First-principles data

With DFT-HSE06, we obtain for InAl₃As₂P₂ (space group #156) a mean atomic volume of 22.9 Å3/atom.
Calculations on K₄HF₃ (space group #221) with PET-MAD-S 1.6 (machine-learned potential) yield a mean atomic volume of 19.4 Å3/atom.
With MACE-MPA-0 (machine-learned potential), we obtain for V₃N (space group #187) a mean atomic volume of 11.6 Å3/atom.
With EAM (force field), we obtain for PtAg (space group #166) ((0001) plane strained biaxially by +1%) a mean atomic volume of 15.8 Å3/atom.
With PET-OMat-S (machine-learned potential), we obtain for MnFe5PtCo (space group Amm2) (at 7.5 GPa) a mean atomic volume of 11.4 Å3/atom.
Calculations on SbAs₃Te₆ (space group #11) ((001) plane strained biaxially by +3.6%) with DFT-PBEsol yield a mean atomic volume of 30.1 Å3/atom.
Calculations on CoPtAl₂ (space group #4) (+1.5% strain applied along the [100] axis) with DFT-PBEsol yield a mean atomic volume of 13.3 Å3/atom.
Calculations on LaY₄ (space group #87) with MS-PBEl yield a mean atomic volume of 34.3 Å3/atom.
Calculations on Ti₅VC₆ (space group #12) with DFT-r2SCAN yield a mean atomic volume of 9.9 Å3/atom.
Calculations on Nb3CoNi2Si3 (space group P3m1) (+1% biaxial strain in the (0001) plane) with DFT-r2SCAN yield a mean atomic volume of 15.1 Å3/atom.
Calculations on CsScCdF₆ (space group #149) with DFT-PBEsol yield a mean atomic volume of 20.2 Å3/atom.
With rev-vdW-DF2, we obtain for Cl (space group I-43m) (remark: doubtful: two programs disagree under rev-vdW-DF2) a mean atomic volume of 46.6 Å3/atom. Experiment gives Cl (Cmce) a volume of 29.12 Å³/atom (160 K, diffraction).
Calculations on Y₄HfZr₃O₁₄ (space group #166) with DFT-r2SCAN yield a mean atomic volume of 13.1 Å3/atom.
Calculations on La₄Ni₆Au₂SiGe₇ (space group #121) with PET-OMAD-S (machine-learned potential) yield a mean atomic volume of 17.3 Å3/atom.
Calculations on In2NP (space group P3m1) (P3m1 order with 38% unlike pairs) with PET-OMat-S (machine-learned potential) yield a mean atomic volume of 21.0 Å3/atom.
With SG4, we obtain for Ta₃CoBi (space group #11) a mean atomic volume of 18.1 Å3/atom.
With DFT (LDA), we obtain for AlB2-type plutonium diboride (space group #191) (remark: not the ground state) a mean atomic volume of 10.6 Å3/atom. Experimentally, it has a volume of 11.38 Å³/atom (diffraction).
With DFT-HSE06, we obtain for SrMnZnP (space group P4/nmm) (remark: doubtful) a mean atomic volume of 23.9 Å3/atom.
Calculations on Nb₂PtCo₃ (space group #166) with MACE-MPA-0 (machine-learned potential) yield a mean atomic volume of 13.8 Å3/atom.
With PET-OMAD-S (machine-learned potential), we obtain for Sc₄AsS₄ (space group #12) a mean atomic volume of 19.7 Å3/atom.
With DFT-r2SCAN, we obtain for CaRuNi3O8 (space group R-3m) a mean atomic volume of 12.2 Å3/atom.
With DFT-PBEsol, we obtain for Ti₁₀Mn₈FeCu (space group #139) a mean atomic volume of 12.8 Å3/atom.
Calculations on Zr₂TaC₂ (space group #15) with DFT-PBEsol yield a mean atomic volume of 14.4 Å3/atom.
Calculations on RuCo (space group Pmma) with PET-OMat-S (machine-learned potential) yield a mean atomic volume of 12.1 Å3/atom.